Simulation summary

Sr4PbO6 [R-3c] by DFT (LDA) → volume 15.2 Å³/atom
YSc3Ge8 [C222] by MACE-MPA-0 (machine-learned potential) → volume 20.4 Å³/atom
Nb3W6TaMo2 [Immm] by SCAN+rVV10 → volume 16.2 Å³/atom
La2Ru2Ga [C2/c] by DFT (PBEsol) → volume 21.1 Å³/atom
IrCo4Pt [P-3m1] by PET-OMat-S (machine-learned potential) → volume 12.6 Å³/atom
In8Bi4Se3S [C222] by HISS → volume 27.1 Å³/atom
Na3LiB4C4 [P-6m2] by LAK → volume 9.1 Å³/atom
ZrAlMoN3 [I4mm] by PET-OMAD-S (machine-learned potential) → volume 10.1 Å³/atom
Cu2ZnSnS4 [Pmc21] by DFT (PBEsol) → volume 19.5 Å³/atom; vs experiment: Cu2ZnSnS4 (I-4): volume = 20.02 Å³/atom (293 K, diffraction)
Hg4Zn2Se3Te3 [Cm] by DFT (PBEsol) → volume 29.5 Å³/atom
ordered Sn0.2Ge0.4Si0.4 [P1] by PET-OMat-S (machine-learned potential) → volume 24.5 Å³/atom
La2GaAlSi4 [Amm2] by hybrid DFT (HSE06) → volume 20.3 Å³/atom